Relaxed structures from a DFT study of W on Sn's site in SnO2 (P42/mnm)

They can include metastable forms and reference structures, such as a clean host or a free molecule. Learned potentials proposed many of the starting structures, and made any amorphous part.

A periodic cell (O48Sn23W, charge +2), relaxed in r2SCAN:
72
Lattice="9.5187 0 0 0 9.5187 0 0 0 9.6027" pbc="T T T"
W 0.001 0.001 0.001
O 1.467 6.207 -0.001
O 8.625 0.892 1.446
O 0.893 8.626 1.449
O 3.813 0.913 1.591
Sn 2.394 2.394 1.607
Sn 7.107 2.412 1.591
O 0.914 3.814 1.591
O 5.67 3.851 1.6
O 3.85 5.669 1.601
O 8.606 5.705 1.591
Sn 2.412 7.107 1.59
Sn 7.127 7.127 1.606
O 5.706 8.607 1.591
Sn 0.002 -0.001 3.218
Sn 4.76 0.001 3.196
O 1.431 1.431 3.167
O 6.25 1.433 3.182
O 3.295 3.294 3.209
O 8.088 3.268 3.182
Sn 0.001 4.759 3.196
Sn 4.761 4.76 3.21
O 1.433 6.249 3.182
O 6.226 6.226 3.208
O 3.271 8.085 3.182
O 8.09 8.088 3.167
O 3.831 0.921 4.8
O 8.596 0.923 4.801
Sn 2.369 2.368 4.8
Sn 7.139 2.38 4.8
O 0.922 3.83 4.799
O 5.689 3.833 4.799
O 3.833 5.688 4.8
O 8.598 5.688 4.8
Sn 2.382 7.138 4.8
Sn 7.151 7.15 4.8
O 0.925 8.596 4.801
O 5.69 8.598 4.799
Sn 0.001 0.001 6.387
Sn 4.76 0 6.404
O 1.433 1.432 6.431
O 6.248 1.435 6.417
O 3.296 3.295 6.391
O 8.086 3.27 6.417
Sn 0.001 4.759 6.404
Sn 4.761 4.76 6.39
O 1.434 6.249 6.417
O 6.226 6.225 6.392
O 3.271 8.085 6.417
O 8.089 8.086 6.431
O 3.813 0.912 8.009
Sn 2.395 2.393 7.992
Sn 7.109 2.41 8.009
O 0.914 3.813 8.009
O 5.67 3.849 8
O 3.849 5.669 8
O 8.607 5.704 8.009
Sn 2.41 7.109 8.009
Sn 7.129 7.127 7.994
O 5.707 8.607 8.008
O 8.628 0.889 8.145
O 0.895 8.626 8.15
Sn 4.76 0 9.601
O 1.38 1.382 9.602
O 6.209 1.467 9.601
O 3.286 3.284 9.601
O 8.055 3.308 9.601
Sn 0.001 4.759 9.601
Sn 4.76 4.761 9.6
O 6.234 6.235 9.601
O 3.312 8.051 9.602
O 8.138 8.137 9.601

A periodic cell (O48Sn23W), relaxed in r2SCAN with forces of up to 0.23 eV/Å left:
72
Lattice="9.5187 0 0 0 9.5187 0 0 0 9.6027" pbc="T T T"
W 0.003 0 0
O 1.464 6.203 0.002
O 3.318 8.055 0.002
O 8.622 0.896 1.516
O 0.902 8.618 1.513
O 3.823 0.918 1.592
Sn 2.383 2.381 1.606
Sn 7.141 2.378 1.587
O 0.918 3.82 1.59
O 5.685 3.835 1.59
O 3.835 5.683 1.592
O 8.601 5.695 1.593
Sn 2.38 7.139 1.59
Sn 7.14 7.138 1.605
O 5.7 8.602 1.59
Sn 4.761 0 3.198
O 6.233 1.441 3.184
O 1.464 1.461 3.194
O 3.311 3.312 3.195
O 8.08 3.285 3.184
Sn 0.001 4.759 3.199
Sn 4.761 4.76 3.2
O 1.443 6.231 3.187
O 6.208 6.21 3.195
O 3.289 8.076 3.186
O 8.059 8.055 3.195
Sn 0.003 9.517 3.212
O 3.85 0.935 4.799
O 8.587 0.932 4.801
Sn 2.389 2.388 4.8
Sn 7.142 2.378 4.798
O 0.937 3.849 4.8
O 5.692 3.829 4.799
O 3.829 5.69 4.801
O 8.583 5.669 4.8
Sn 2.378 7.141 4.801
Sn 7.132 7.131 4.8
O 0.933 8.588 4.801
O 5.671 8.583 4.799
Sn 4.76 0 6.401
Sn 9.517 0.003 6.389
O 6.231 1.443 6.413
O 1.461 1.464 6.405
O 3.313 3.31 6.404
O 8.077 3.287 6.413
Sn 0 4.759 6.401
Sn 4.761 4.76 6.401
O 1.441 6.232 6.415
O 6.21 6.208 6.405
O 3.288 8.078 6.415
O 8.057 8.059 6.405
O 3.82 0.916 8.009
Sn 2.382 2.382 7.994
Sn 7.141 2.378 8.009
O 0.919 3.823 8.007
O 5.686 3.834 8.008
O 3.835 5.684 8.009
O 8.602 5.698 8.009
Sn 2.379 7.141 8.013
Sn 7.14 7.139 7.995
O 5.697 8.601 8.007
O 8.618 0.901 8.085
O 0.897 8.623 8.083
Sn 4.76 0 9.601
O 1.393 1.392 9.601
O 6.202 1.465 9.598
O 3.287 3.285 9.601
O 8.056 3.316 9.598
Sn 0.001 4.76 9.601
Sn 4.761 4.759 9.601
O 6.234 6.234 9.601
O 8.128 8.126 9.601

A periodic cell (O48Sn23W, charge +1, atomic moments summing to 1 μB), relaxed in r2SCAN with forces of up to 0.15 eV/Å left:
72
Lattice="9.5187 0 0 0 9.5187 0 0 0 9.6027" pbc="T T T"
O 8.623 0.896 1.536
O 0.897 8.622 1.536
O 3.818 0.915 1.593
Sn 2.384 2.383 1.607
Sn 7.135 2.385 1.591
O 0.916 3.818 1.593
O 5.681 3.839 1.595
O 3.84 5.679 1.595
O 8.604 5.701 1.593
Sn 2.386 7.134 1.591
Sn 7.137 7.136 1.607
O 5.702 8.604 1.593
Sn 0.002 0 3.21
Sn 4.76 0 3.2
O 6.233 1.442 3.19
O 1.453 1.452 3.193
O 3.305 3.304 3.199
O 8.078 3.286 3.189
Sn 0.001 4.759 3.2
Sn 4.76 4.76 3.203
O 1.443 6.233 3.19
O 6.215 6.215 3.199
O 3.288 8.076 3.19
O 8.068 8.067 3.193
O 3.841 0.93 4.8
O 8.594 0.926 4.8
Sn 2.384 2.382 4.799
Sn 7.138 2.382 4.8
O 0.932 3.84 4.8
O 5.687 3.833 4.8
O 3.833 5.686 4.8
O 8.588 5.678 4.8
Sn 2.383 7.137 4.8
Sn 7.138 7.136 4.8
O 0.927 8.593 4.8
O 5.679 8.588 4.8
Sn 0.001 0.001 6.39
Sn 4.761 0 6.4
O 6.233 1.443 6.41
O 1.453 1.452 6.406
O 3.305 3.304 6.4
O 8.077 3.286 6.41
Sn 0.001 4.759 6.4
Sn 4.76 4.76 6.397
O 1.443 6.233 6.41
O 6.216 6.215 6.4
O 3.287 8.077 6.41
O 8.068 8.067 6.406
O 3.818 0.915 8.006
Sn 2.384 2.383 7.992
Sn 7.135 2.385 8.009
O 0.916 3.817 8.006
O 5.681 3.839 8.005
O 3.84 5.68 8.005
O 8.605 5.701 8.006
Sn 2.386 7.134 8.009
Sn 7.137 7.136 7.992
O 5.703 8.604 8.006
O 8.623 0.896 8.063
O 0.897 8.623 8.064
W 0.001 0 9.602
Sn 4.761 0 9.601
O 1.386 1.385 9.601
O 6.211 1.459 9.601
O 3.284 3.283 9.601
O 8.062 3.309 9.601
Sn 0.001 4.759 9.601
Sn 4.76 4.76 9.601
O 1.459 6.21 9.602
O 6.237 6.236 9.601
O 3.31 8.06 9.601
O 8.134 8.133 9.601

A periodic cell (O96Sn47W, charge +2), relaxed in r2SCAN:
144
Lattice="-9.5187 -9.5187 0 9.5187 -9.5187 0 0 -9.5187 9.6027" pbc="T T T"
O -1.455 -15.736 0
Sn 0.001 -14.269 0
O -3.307 -12.826 0
O 1.464 -12.832 0
O -6.216 -10.975 0
O -1.457 -10.976 0
O 3.314 -10.983 0
W -9.518 -9.518 0.001
Sn -4.75 -9.518 0
Sn 0 -9.519 0
Sn 4.75 -9.52 0
O -8.142 -8.141 0
O -3.314 -8.055 0
O 1.457 -8.062 0
O 6.216 -8.063 0
O -6.237 -6.237 0
O -1.464 -6.205 0
O 3.307 -6.212 0
Sn -4.759 -4.76 0
Sn -0.001 -4.768 0
Sn 4.759 -4.759 -0.001
O -3.282 -3.282 0
O 1.456 -3.303 0
O -1.378 -1.378 -0.001
O -0.891 -18.148 1.454
O -8.628 -10.41 1.454
Sn -2.41 -16.627 1.591
Sn 2.393 -16.645 1.612
O -3.842 -15.194 1.602
O 0.917 -15.234 1.588
O -5.676 -13.362 1.603
O -0.926 -13.364 1.603
O 3.84 -13.358 1.598
Sn -7.108 -11.929 1.592
Sn -2.381 -11.9 1.598
Sn 2.38 -11.899 1.6
Sn 7.127 -11.911 1.612
O -3.844 -10.444 1.603
O 0.926 -10.445 1.599
O 5.715 -10.435 1.588
O -5.715 -8.603 1.588
O -0.926 -8.593 1.599
O 3.845 -8.593 1.603
Sn -2.38 -7.139 1.6
Sn 2.382 -7.137 1.598
O -3.839 -5.679 1.598
O 0.926 -5.674 1.603
O -0.916 -3.804 1.588
O -1.432 -20.469 3.17
Sn 0.001 -19.038 3.231
O -3.269 -17.606 3.181
O 1.432 -17.605 3.17
O -1.43 -15.77 3.18
O -6.214 -15.733 3.199
O 3.296 -15.742 3.21
Sn -4.759 -14.278 3.208
Sn 0.005 -14.282 3.2
Sn 4.76 -14.278 3.202
O -8.088 -12.787 3.181
O -3.304 -12.823 3.199
O 1.459 -12.829 3.202
O 6.223 -12.814 3.21
O -1.453 -10.973 3.2
O 3.31 -10.978 3.202
O -6.251 -10.949 3.181
Sn -4.763 -9.514 3.199
Sn 0 -9.519 3.19
Sn 4.763 -9.524 3.199
O -3.31 -8.059 3.202
O 1.453 -8.066 3.2
O -1.46 -6.209 3.202
Sn -0.005 -4.756 3.199
O -0.922 -22.867 4.802
Sn -2.376 -21.413 4.811
O -3.829 -19.96 4.802
O 0.926 -19.963 4.798
O -0.925 -18.112 4.797
O 3.829 -18.116 4.802
Sn -2.381 -16.657 4.801
Sn 2.376 -16.662 4.811
Sn 7.137 -16.656 4.802
O -3.833 -15.204 4.8
O 0.922 -15.208 4.802
O 5.686 -15.204 4.802
O -5.685 -13.352 4.8
O 3.833 -13.352 4.802
O -0.923 -13.349 4.8
Sn -7.137 -11.9 4.801
Sn -2.376 -11.895 4.792
Sn 2.381 -11.9 4.802
O -3.83 -10.441 4.8
O 0.926 -10.444 4.806
O -0.925 -8.593 4.805
O 3.83 -8.596 4.8
Sn 2.376 -7.143 4.791
O 0.922 -5.689 4.8
Sn 0.005 -23.8 6.403
O 1.46 -22.348 6.401
O -1.453 -20.491 6.402
O 3.31 -20.498 6.401
Sn -4.763 -19.032 6.403
Sn 0 -19.038 6.413
Sn 4.763 -19.043 6.403
O -3.31 -17.578 6.401
O 1.453 -17.584 6.402
O 6.25 -17.606 6.421
O 8.088 -15.769 6.421
O -6.222 -15.741 6.392
O -1.459 -15.728 6.401
O 3.305 -15.733 6.403
Sn -4.759 -14.278 6.4
Sn -0.005 -14.275 6.403
Sn 4.759 -14.278 6.395
O -3.296 -12.815 6.393
O 1.431 -12.787 6.422
O 6.214 -12.823 6.403
O -1.432 -10.952 6.431
O 3.269 -10.95 6.422
Sn -0.001 -9.518 6.374
O 1.433 -8.086 6.432
O 0.917 -24.752 8.014
O -0.926 -22.882 7.999
O 3.839 -22.878 8.005
Sn -2.382 -21.419 8.005
Sn 2.38 -21.418 8.003
O -3.844 -19.963 7.999
O 0.926 -19.964 8.004
O 5.715 -19.954 8.014
O -5.715 -18.121 8.014
O -0.926 -18.111 8.004
O 3.844 -18.112 7.999
Sn -2.38 -16.658 8.002
Sn 2.382 -16.656 8.005
Sn -7.126 -16.645 7.99
Sn 7.109 -16.628 8.011
O -3.84 -15.198 8.005
O 0.926 -15.193 7.999
O 5.676 -15.195 8
O 3.842 -13.361 8
O -0.916 -13.323 8.014
Sn -2.392 -11.91 7.99
Sn 2.409 -11.928 8.011
O 8.629 -18.147 8.146
O 0.891 -10.408 8.147

A periodic cell (O48Sn23W, charge +1, net moment 1 μB), relaxed in HSE06 with forces of up to 0.18 eV/Å left:
72
Lattice="9.5187 0 0 0 9.5187 0 0 0 9.6027" pbc="T T T"
O 8.631 0.889 1.534
O 0.89 8.63 1.534
O 3.82 0.913 1.591
Sn 2.384 2.383 1.615
Sn 7.136 2.384 1.595
O 0.914 3.819 1.591
O 5.679 3.841 1.592
O 3.841 5.678 1.591
O 8.606 5.7 1.591
Sn 2.385 7.135 1.595
Sn 7.137 7.136 1.614
O 5.7 8.606 1.591
Sn 0.001 0 3.215
Sn 4.76 0 3.198
O 6.234 1.446 3.189
O 1.453 1.453 3.193
O 3.303 3.302 3.202
O 8.074 3.286 3.189
Sn 0.001 4.759 3.198
Sn 4.76 4.759 3.198
O 1.447 6.233 3.189
O 6.218 6.217 3.202
O 3.287 8.072 3.189
O 8.067 8.066 3.193
O 3.843 0.926 4.8
O 8.595 0.924 4.8
Sn 2.381 2.38 4.8
Sn 7.138 2.382 4.8
O 0.927 3.843 4.8
O 5.683 3.837 4.8
O 3.838 5.682 4.8
O 8.593 5.676 4.8
Sn 2.383 7.137 4.8
Sn 7.14 7.139 4.8
O 0.925 8.595 4.8
O 5.677 8.593 4.8
Sn 0.001 0 6.385
Sn 4.76 0 6.402
O 6.234 1.446 6.41
O 1.453 1.452 6.407
O 3.303 3.301 6.397
O 8.073 3.286 6.41
Sn 0.001 4.759 6.402
Sn 4.76 4.759 6.401
O 1.447 6.233 6.41
O 6.218 6.217 6.398
O 3.287 8.073 6.41
O 8.068 8.066 6.407
O 3.82 0.913 8.008
Sn 2.384 2.383 7.985
Sn 7.136 2.384 8.005
O 0.914 3.819 8.009
O 5.679 3.841 8.008
O 3.841 5.678 8.008
O 8.607 5.699 8.008
Sn 2.385 7.135 8.004
Sn 7.137 7.136 7.985
O 5.701 8.606 8.008
O 8.63 0.889 8.065
O 0.89 8.63 8.066
W 0.001 0 9.601
Sn 4.76 0 9.601
O 1.38 1.379 9.601
O 6.219 1.459 9.601
O 3.276 3.275 9.601
O 8.061 3.3 9.601
Sn 0.001 4.759 9.601
Sn 4.76 4.759 9.601
O 1.46 6.219 9.601
O 6.245 6.244 9.601
O 3.301 8.06 9.601
O 8.14 8.139 9.601

A periodic cell (O48Sn23W, charge +2), relaxed in DD-RSH-CAM with forces of up to 0.28 eV/Å left:
72
Lattice="9.5187 0 0 0 9.5187 0 0 0 9.6027" pbc="T T T"
W 0.002 0.001 0.002
O 8.638 0.88 1.438
O 0.881 8.638 1.441
O 3.819 0.911 1.591
Sn 2.388 2.388 1.615
Sn 7.103 2.417 1.587
O 0.912 3.819 1.592
O 5.665 3.855 1.598
O 3.856 5.663 1.597
O 8.608 5.7 1.591
Sn 2.417 7.102 1.587
Sn 7.133 7.132 1.615
O 5.701 8.608 1.591
Sn 0.002 -0.001 3.227
Sn 4.76 -0.001 3.196
O 1.431 1.431 3.176
O 6.249 1.445 3.179
O 3.292 3.29 3.206
O 8.075 3.27 3.179
Sn 0.001 4.759 3.197
Sn 4.76 4.76 3.209
O 1.446 6.248 3.179
O 6.229 6.229 3.206
O 3.272 8.073 3.179
O 8.089 8.088 3.176
O 3.834 0.917 4.799
O 8.598 0.922 4.801
Sn 2.374 2.374 4.8
Sn 7.137 2.383 4.8
O 0.918 3.833 4.8
O 5.683 3.837 4.799
O 3.838 5.682 4.8
O 8.602 5.685 4.8
Sn 2.384 7.136 4.8
Sn 7.146 7.145 4.8
O 0.923 8.597 4.801
O 5.686 8.602 4.8
Sn 0.001 0.001 6.377
Sn 4.76 0 6.403
O 1.434 1.432 6.423
O 6.248 1.446 6.42
O 3.292 3.291 6.393
O 8.074 3.271 6.42
Sn 0.001 4.759 6.403
Sn 4.761 4.76 6.39
O 1.446 6.248 6.42
O 6.229 6.228 6.394
O 3.272 8.073 6.42
O 8.089 8.086 6.423
O 3.819 0.911 8.008
Sn 2.389 2.388 7.985
Sn 7.104 2.416 8.012
O 0.912 3.818 8.008
O 5.665 3.855 8.002
O 3.855 5.664 8.002
O 8.608 5.7 8.008
Sn 2.416 7.104 8.012
Sn 7.133 7.132 7.984
O 5.701 8.608 8.008
O 8.64 0.878 8.156
O 0.882 8.638 8.16
Sn 4.76 0 9.601
O 1.37 1.371 9.601
O 6.211 1.473 9.601
O 3.272 3.27 9.601
O 8.047 3.307 9.601
Sn 0.001 4.759 9.601
Sn 4.76 4.76 9.601
O 1.474 6.21 9.601
O 6.249 6.249 9.601
O 3.309 8.045 9.601
O 8.149 8.147 9.6

A periodic cell (O48Sn23W, charge +1, net moment 1 μB), relaxed in DD-RSH-CAM with forces of up to 0.23 eV/Å left:
72
Lattice="9.5187 0 0 0 9.5187 0 0 0 9.6027" pbc="T T T"
W 0.001 0 0.003
O 8.63 0.889 1.537
O 0.89 8.629 1.537
O 3.823 0.912 1.591
Sn 2.381 2.38 1.612
Sn 7.134 2.385 1.593
O 0.913 3.822 1.591
O 5.676 3.843 1.59
O 3.844 5.675 1.59
O 8.607 5.697 1.591
Sn 2.386 7.133 1.592
Sn 7.14 7.139 1.612
O 5.698 8.606 1.591
Sn 0.001 0 3.208
Sn 4.76 0 3.194
O 1.455 1.454 3.196
O 6.235 1.45 3.189
O 3.3 3.298 3.199
O 8.069 3.285 3.189
Sn 0.001 4.759 3.194
Sn 4.76 4.759 3.196
O 1.451 6.234 3.189
O 6.221 6.22 3.199
O 3.286 8.068 3.189
O 8.065 8.064 3.196
O 3.845 0.922 4.798
O 8.6 0.92 4.798
Sn 2.384 2.382 4.799
Sn 7.138 2.382 4.798
O 0.923 3.844 4.799
O 5.68 3.84 4.799
O 3.841 5.679 4.798
O 8.597 5.674 4.798
Sn 2.383 7.137 4.798
Sn 7.137 7.136 4.799
O 0.921 8.599 4.798
O 5.675 8.596 4.799
Sn 0.001 0 6.386
Sn 4.76 0 6.402
O 1.456 1.454 6.403
O 6.235 1.45 6.409
O 3.3 3.298 6.399
O 8.069 3.284 6.409
Sn 0.001 4.759 6.402
Sn 4.76 4.759 6.401
O 1.451 6.234 6.408
O 6.221 6.22 6.399
O 3.286 8.068 6.408
O 8.065 8.064 6.403
O 3.823 0.911 8.007
Sn 2.382 2.381 7.986
Sn 7.135 2.385 8.006
O 0.912 3.822 8.007
O 5.676 3.843 8.008
O 3.844 5.675 8.007
O 8.608 5.696 8.007
Sn 2.386 7.134 8.005
Sn 7.139 7.138 7.986
O 5.698 8.607 8.007
O 8.632 0.887 8.06
O 0.888 8.631 8.061
Sn 4.76 0 9.601
O 1.378 1.377 9.599
O 6.22 1.462 9.6
O 3.271 3.269 9.6
O 8.058 3.299 9.6
Sn 0.001 4.759 9.601
Sn 4.76 4.759 9.6
O 1.463 6.219 9.6
O 6.25 6.249 9.6
O 3.3 8.056 9.6
O 8.143 8.141 9.599

A periodic cell (O48Sn23W, charge +2), relaxed in HSE06 with forces of up to 0.14 eV/Å left:
72
Lattice="9.5187 0 0 0 9.5187 0 0 0 9.6027" pbc="T T T"
W 0.001 0.001 0.001
O 8.63 0.887 1.444
O 0.889 8.631 1.447
O 3.815 0.913 1.592
Sn 2.392 2.392 1.612
Sn 7.106 2.414 1.589
O 0.914 3.816 1.592
O 5.668 3.852 1.599
O 3.853 5.666 1.599
O 8.607 5.703 1.591
Sn 2.415 7.105 1.589
Sn 7.129 7.128 1.612
O 5.705 8.607 1.591
Sn 0.001 0 3.223
Sn 4.76 -0.001 3.197
O 1.431 1.43 3.173
O 6.248 1.438 3.181
O 3.296 3.294 3.208
O 8.082 3.27 3.181
Sn 0.001 4.759 3.197
Sn 4.761 4.76 3.21
O 1.439 6.247 3.181
O 6.226 6.225 3.207
O 3.272 8.08 3.181
O 8.09 8.089 3.173
O 3.831 0.92 4.8
O 8.595 0.924 4.801
Sn 2.373 2.372 4.8
Sn 7.138 2.382 4.8
O 0.921 3.831 4.8
O 5.687 3.833 4.799
O 3.834 5.686 4.8
O 8.599 5.688 4.8
Sn 2.383 7.136 4.8
Sn 7.147 7.146 4.8
O 0.926 8.595 4.801
O 5.689 8.599 4.8
Sn 0.001 0 6.381
Sn 4.76 0 6.402
O 1.433 1.431 6.426
O 6.247 1.44 6.419
O 3.296 3.295 6.392
O 8.081 3.272 6.419
Sn 0.001 4.76 6.403
Sn 4.761 4.76 6.389
O 1.439 6.247 6.418
O 6.225 6.224 6.392
O 3.273 8.08 6.419
O 8.09 8.087 6.426
O 3.815 0.912 8.008
Sn 2.393 2.392 7.987
Sn 7.107 2.413 8.01
O 0.913 3.815 8.008
O 5.668 3.852 8.001
O 3.852 5.667 8.001
O 8.607 5.703 8.008
Sn 2.413 7.106 8.01
Sn 7.129 7.128 7.987
O 5.705 8.607 8.008
O 8.633 0.886 8.15
O 0.889 8.631 8.154
Sn 4.76 0 9.601
O 1.375 1.376 9.601
O 6.208 1.47 9.601
O 3.279 3.278 9.601
O 8.051 3.31 9.601
Sn 0.001 4.759 9.601
Sn 4.76 4.76 9.601
O 1.471 6.208 9.601
O 6.241 6.241 9.601
O 3.312 8.048 9.601
O 8.143 8.142 9.601

A periodic cell (O48Sn23W), relaxed in HSE06 with forces of up to 0.13 eV/Å left:
72
Lattice="9.5187 0 0 0 9.5187 0 0 0 9.6027" pbc="T T T"
W 0.001 -0.001 0.001
O 1.461 6.21 0
O 3.311 8.058 -0.001
O 3.826 0.914 1.595
O 8.625 0.894 1.576
Sn 2.378 2.377 1.607
Sn 7.154 2.364 1.591
O 0.914 3.825 1.595
O 5.685 3.835 1.59
O 3.836 5.684 1.59
O 8.606 5.693 1.596
Sn 7.144 7.142 1.606
Sn 2.366 7.154 1.592
O 0.898 8.622 1.577
O 5.695 8.605 1.596
Sn 4.76 0.001 3.202
O 1.475 1.474 3.206
O 6.224 1.451 3.194
O 3.31 3.31 3.193
O 8.069 3.295 3.193
Sn 0.001 4.76 3.203
Sn 4.761 4.758 3.195
O 1.453 6.223 3.194
O 6.21 6.21 3.192
O 8.046 8.044 3.206
O 3.297 8.066 3.194
Sn 0.002 9.517 3.212
O 3.851 0.933 4.799
O 8.59 0.929 4.799
Sn 2.397 2.396 4.8
Sn 7.136 2.383 4.799
O 5.684 3.837 4.801
O 0.934 3.85 4.801
O 3.837 5.683 4.799
O 8.586 5.668 4.8
Sn 2.384 7.135 4.8
Sn 7.124 7.123 4.8
O 0.93 8.59 4.799
O 5.67 8.585 4.8
Sn 0 0 6.385
Sn 4.76 0.001 6.397
O 1.475 1.474 6.394
O 6.224 1.452 6.405
O 3.311 3.309 6.407
O 8.068 3.295 6.405
Sn 0.001 4.76 6.397
Sn 4.76 4.76 6.405
O 1.452 6.224 6.406
O 6.21 6.21 6.407
O 8.045 8.045 6.394
O 3.296 8.068 6.406
O 3.826 0.913 8.005
O 8.625 0.895 8.024
Sn 2.378 2.377 7.993
Sn 7.155 2.364 8.008
O 0.915 3.826 8.005
O 5.686 3.835 8.009
O 3.835 5.684 8.009
O 8.606 5.694 8.004
Sn 7.143 7.142 7.994
Sn 2.365 7.155 8.008
O 0.894 8.626 8.024
O 5.694 8.605 8.004
Sn 4.761 0 9.602
O 1.396 1.396 9.601
O 6.21 1.46 9.6
O 3.279 3.278 9.601
O 8.06 3.309 9.6
Sn 0.001 4.76 9.601
Sn 4.76 4.759 9.6
O 6.241 6.24 9.602
O 8.124 8.123 9.601

A periodic cell (O48Sn23W, charge +1, atomic moments summing to 1 μB), relaxed in HSE06 with forces of up to 0.16 eV/Å left:
72
Lattice="9.5187 0 0 0 9.5187 0 0 0 9.6027" pbc="T T T"
O 8.63 0.89 1.534
O 0.891 8.629 1.534
O 3.819 0.913 1.591
Sn 2.384 2.384 1.615
Sn 7.136 2.384 1.595
O 0.915 3.819 1.591
O 5.68 3.84 1.592
O 3.841 5.678 1.592
O 8.606 5.7 1.591
Sn 2.385 7.135 1.594
Sn 7.136 7.135 1.615
O 5.701 8.606 1.591
Sn 0.001 0 3.214
Sn 4.76 0 3.198
O 6.234 1.445 3.19
O 1.452 1.452 3.193
O 3.304 3.303 3.203
O 8.075 3.286 3.19
Sn 0.001 4.759 3.198
Sn 4.761 4.759 3.199
O 1.446 6.233 3.189
O 6.217 6.216 3.203
O 3.287 8.073 3.189
O 8.068 8.067 3.193
O 3.842 0.927 4.8
O 8.595 0.924 4.8
Sn 2.381 2.38 4.8
Sn 7.138 2.382 4.8
O 0.928 3.842 4.8
O 5.684 3.836 4.8
O 3.837 5.683 4.8
O 8.593 5.677 4.8
Sn 2.382 7.137 4.8
Sn 7.14 7.139 4.8
O 0.926 8.594 4.8
O 5.678 8.592 4.8
Sn 0.001 0 6.386
Sn 4.76 0 6.402
O 6.233 1.446 6.41
O 1.452 1.452 6.407
O 3.304 3.303 6.397
O 8.074 3.286 6.41
Sn 0.001 4.759 6.402
Sn 4.76 4.759 6.401
O 1.446 6.233 6.41
O 6.217 6.216 6.397
O 3.287 8.073 6.41
O 8.068 8.067 6.407
O 3.819 0.913 8.008
Sn 2.385 2.384 7.984
Sn 7.136 2.384 8.005
O 0.914 3.818 8.008
O 5.68 3.84 8.008
O 3.841 5.679 8.008
O 8.606 5.7 8.008
Sn 2.385 7.135 8.005
Sn 7.136 7.135 7.984
O 5.702 8.606 8.008
O 8.629 0.89 8.065
O 0.891 8.629 8.065
W 0.001 0 9.601
Sn 4.76 0 9.601
O 1.38 1.379 9.601
O 6.218 1.459 9.601
O 3.276 3.275 9.601
O 8.061 3.302 9.601
Sn 0.001 4.76 9.601
Sn 4.76 4.76 9.601
O 1.46 6.217 9.601
O 6.245 6.244 9.601
O 3.303 8.06 9.601
O 8.14 8.139 9.601
